- Ti2CO2 (I-4m2): r²SCANh calculated smallest direct gap 1.808 eV
- monoclinic gallium oxide: SevenNet-0+D3(BJ) (machine-learned potential) bulk modulus 159 GPa; vs expt.: bulk modulus = 202 GPa (β)
- face-centered cubic cobalt: PBE bulk modulus 215 GPa; vs expt.: bulk modulus = 182 GPa (300 K)
- antimony (P6_3/mmc): optB88-vdW volume 27.9 Å³ per atom; vs expt.: volume = 25.11 Å³/atom (diffraction)
- MnFeTi2O6 (R3): PBEsol volume 10.1 Å³ per atom
- Au2 Na2 Se1 Te1 (P4mm), under 1 GPa pressure: PBEsol lattice constant a 4.300 Å, lattice constant c 7.205 Å, density 8.059 g/cm³, mean distance to the nearest neighbour 2.880 Å, shortest distance from Te to its first shell of neighbours 2.847 Å, longest distance from Te to its first shell of neighbours 3.104 Å
- S4 Sn1 W1 (Imma): MACE-MPA-0 (machine-learned potential) bulk modulus 36 GPa
- Cd1 Mg2 O4 Zn1 (Pm): SevenNet-l3i5 (machine-learned potential) formation energy -1.90 eV per atom
- AgInClBr (Amm2), -1% uniaxial strain along [100]: rev-vdW-DF2 hole mass (harmonic mean over directions) 0.794 m_e
- Al1 Ga1 O6 Sc2 (R3): PBE formation energy -2.93 eV per atom
- Br4 Pb1 Sn1 (P2/m): rev-vdW-DF2 formation energy -1.07 eV per atom
- Pb2SnCd2Te5 (R3m): PET-MAD-S 1.6 (machine-learned potential) shear modulus (Hill average) 17.09 GPa, Young's modulus (Hill average) 45.19 GPa, elastic constant C11 62.50 GPa, elastic constant C12 33.04 GPa, elastic constant C13 31.93 GPa, elastic constant C33 62.59 GPa
- WPtSe4 (P2/m): optB88-vdW density of states within about 0.2 eV of the Fermi level 0.540 states/eV per atom
- In1 N4 Sc3 (Pm-3m): WC calculated band gap 0.42 eV
- Be2 Bi1 I1 (P3m1): PBE+D3(BJ) volume 25.2 Å³ per atom
- N4 Nb1 O4 Ta3 (Cm): r²SCAN (remark: doubtful) electron effective mass 1.26 electron masses
- Al1 Bi3 Ga3 P1 (Cm): PBEsol density of states within about 0.2 eV of the Fermi level 0.091 states/eV per atom
- Ge1 O4 Si1 (I-4), biaxially strained by +2.25% in the (001) plane: PBE volume 16.4 Å³ per atom
- Co2 Ge1 Pd1 Si2 (P4mm), under 4 GPa pressure: r²SCAN largest spin moment on one atom 0.964 μB
- akimotoite (magnesium metasilicate), biaxially strained by -1% in the (0001) plane: GW (G0W0 from PBEsol) calculated smallest direct gap 8.711 eV; vs expt.: unstrained MgSiO3 (enstatite, Pbca): band gap = 8.8 eV (300 K, normal-incidence specular reflectance)
- C8 Si5 Ta3 (P-4): PET-OMAD-S (machine-learned potential) lowest optical phonon at the zone centre (negative if imaginary) 119.3 cm⁻¹
- Ge1 Sn1 (Imm2): r²SCAN lattice constant a 4.324 Å, lattice constant b 4.338 Å, lattice constant c 30.78 Å, density 5.503 g/cm³, mean distance to the nearest neighbour 2.622 Å, shortest distance from Ge to its first shell of neighbours 2.544 Å
- As4 Ca1 Mg1 Zn4 (P2/m): HSE06 calculated band gap 0.76 eV
- Cd3 Se1 Te2 (I-4m2): MACE-MPA-0 (machine-learned potential) bulk modulus 35 GPa